Calculated properties

CsCl-type RuZr; HSE06+D3; mean atomic volume: 16 Å³ per atom; vs measured: volume = 17.21 Å³/atom (diffraction)
Cu3Mg(OH)6Cl2 [P-3m1]; BEEF-vdW; magnetization M: 0.2 μB/atom
CdBi2S4 [C2/m, #12], on the r2SCAN+rVV10 structure; G₀W₀@r2SCAN; theoretical smallest direct gap: 2.18 eV
B-type samarium(III) oxide; r2SCAN+D4; unit cell dimension a: 14.183 Å; cell length b: 3.609 Å; c-axis lattice parameter: 8.837 Å; ∠(a, c): 99.83 °; vs measured: a = 14.16, b = 3.621, c = 8.84 Å (powder X-ray diffraction, on the paper's own axes)
Tl2CdSnSe4 [I-42m], on the r2SCAN+rVV10 structure; HLE17; theoretical energy gap: 1.3 eV; vs measured: band gap = 1.39 eV (optical)
α-tellurium dioxide; DFT (PBE); mean atomic volume: 16 Å³ per atom; vs measured: volume = 14.66 Å³/atom (diffraction)
rocksalt barium monoxide [Fm-3m, #225]; hybrid DFT (HSE06); static ε_r: 67; vs measured: static permittivity = 34 (at 248 and 333 K, 600 MHz)
Lu5Sn3 [P63/mcm]; optB86b-vdW; unit cell dimension a: 8.682 Å; c-axis lattice parameter: 6.311 Å